First-principles data

W$_2$Mo$_2$S$_5$Se$_3$ (Pm) (+2.4% axial strain in the [100] direction) was studied in GFN1-xTB (tight binding), where its cell volume per atom equals 18.3 A^3/atom.
Within PET-OMat-S (machine-learned potential), MgTe (magnesium telluride) (P6$_3$mc) (+2% axial strain in the [11$\bar{2}$0] direction) is found to have a cell volume per atom of 34.7 A^3/atom.
dhcp palladium (P6$_3$/mmc) was studied in MEAM (force field), where its cell volume per atom equals 14.7 A^3/atom. Experimentally, Pd (Fm-3m) has a volume of 14.75 Å³/atom (diffraction).
TiGeO$_4$ (Pmn2$_1$) was studied in PBE, where its cell volume per atom equals 10.2 A^3/atom.
Zr$_3$GeO$_8$ (Amm2) was studied in rigid-ion Morse (force field), where its cell volume per atom equals 10.8 A^3/atom. In the lab, Zr3GeO8 (I-42m) shows a volume of 10.91 Å³/atom (diffraction).
HfGeO$_4$ (hafnium germanate) (I4$_1$md) was studied in PBE, where its cell volume per atom equals 11.3 A^3/atom. In the lab, HfGeO4 (I41/a) shows a volume of 10.34 Å³/atom (diffraction).
IrNiGeSi (Pm) (under biaxial strain of -1.5% in the (001) plane) was studied in rev-vdW-DF2, where its cell volume per atom equals 13.9 A^3/atom.
B2Te5 (I4/m) was studied in PBE, where its cell volume per atom equals 28.0 A^3/atom.
TaNbRu$_2$ (P4/mmm) (under biaxial strain of +1.5% in the (100) plane) was studied in PET-OMat-S (machine-learned potential), where its cell volume per atom equals 16.4 A^3/atom.
Ge$_2$SeTe (R$\bar{3}$m) (under 0.5 GPa pressure) was studied in PBE, where its cell volume per atom equals 24.6 A^3/atom.
Within PBE, rock-salt ZrC (Fm-3m) (at 5 GPa) is found to have a cell volume per atom of 12.7 A^3/atom. As measured, ZrC (Fm-3m) at ambient pressure has a volume of 12.98 Å³/atom (298 K, diffraction).
Within PET-OMat-S+D3(BJ) (machine-learned potential), AsAlN$_2$ (P3m1) is found to have a cell volume per atom of 13.5 A^3/atom.
Within MACE-MPA-0 (machine-learned potential), SnGe$_3$Se$_3$Te (P4/mmm) is found to have a cell volume per atom of 25.1 A^3/atom.
Within r²SCAN, ZnBeSeTe (P3m1) is found to have a cell volume per atom of 22.7 A^3/atom.
CuAlO2 (R3m) was studied in PBE, where its cell volume per atom equals 11.5 A^3/atom. In the lab, CuAlO2 (R-3m) shows a volume of 10.04 Å³/atom (diffraction).
Y$_3$Si$_6$N$_{11}$ (P4bm) (under 9 GPa pressure) was studied in GFN1-xTB (tight binding), where its cell volume per atom equals 11.5 A^3/atom.
Within LDA, ScNiAs (F$\bar{4}$3m) is found to have a cell volume per atom of 15.4 A^3/atom.
Within PBE+D3(BJ), WSTe (Cm) (-0.8% uniaxial strain along [100]) is found to have a cell volume per atom of 21.3 A^3/atom.
HfSi2O6 (C222) (+2% uniaxial strain along [010]) was studied in MACE-MPA-0+D3(BJ) (machine-learned potential), where its cell volume per atom equals 17.0 A^3/atom.
Within revPBE+D3, MgZn$_2$SeTe$_2$ (P3m1) is found to have a cell volume per atom of 28.5 A^3/atom.
Ti2PN (P4/mmm) (at 9 GPa) was studied in MACE-MPA-0 (machine-learned potential), where its cell volume per atom equals 11.9 A^3/atom.
Within PET-MAD-S 1.6 (machine-learned potential), InAlN2 (P3m1) is found to have a cell volume per atom of 12.9 A^3/atom.
In$_5$P$_4$As (I$\bar{4}$m2) (under biaxial strain of +0.75% in the (001) plane) was studied in PBE+D4, where its cell volume per atom equals 26.5 A^3/atom.
Within LDA, ordered PbS0.25Se0.25Te0.5 (#12) is found to have a cell volume per atom of 29.0 A^3/atom.
Within MACE-MPA-0 (machine-learned potential), H3Cu2O3Cl (R-3m) (+2.4% biaxial strain in the (10-10) plane) is found to have a cell volume per atom of 11.3 A^3/atom. Experiment gives unstrained H3Cu2O3Cl (R-3m) a volume of 10.50 Å³/atom (diffraction).
Nb2CN (Imm2) (-1.5% biaxial strain in the (010) plane) was studied in PET-MAD-S 1.6 (machine-learned potential), where its cell volume per atom equals 11.0 A^3/atom.
Within PBE, Al$_4$ZrC$_4$ (P$\bar{3}$m1) (under 4 GPa pressure) is found to have a cell volume per atom of 11.7 A^3/atom.
Within PET-OMAD-S (machine-learned potential), Ge$_9$Si (I$\bar{4}$m2) is found to have a cell volume per atom of 22.5 A^3/atom.
TiMo$_3$CN$_3$ (P3m1) was studied in PBEsol, where its cell volume per atom equals 9.8 A^3/atom.
ordered SnS0.25Se0.25Te0.5 (#6) was studied in PET-OMAD-S (machine-learned potential), where its cell volume per atom equals 27.9 A^3/atom.
Within GFN1-xTB (tight binding), NbWS$_2$Se$_2$ (P$\bar{6}$m2) (-1.5% axial strain in the [11$\bar{2}$0] direction) is found to have a cell volume per atom of 17.3 A^3/atom.
BaRu2P2 (I4/mmm) was studied in RPBE, where its cell volume per atom equals 20.6 A^3/atom.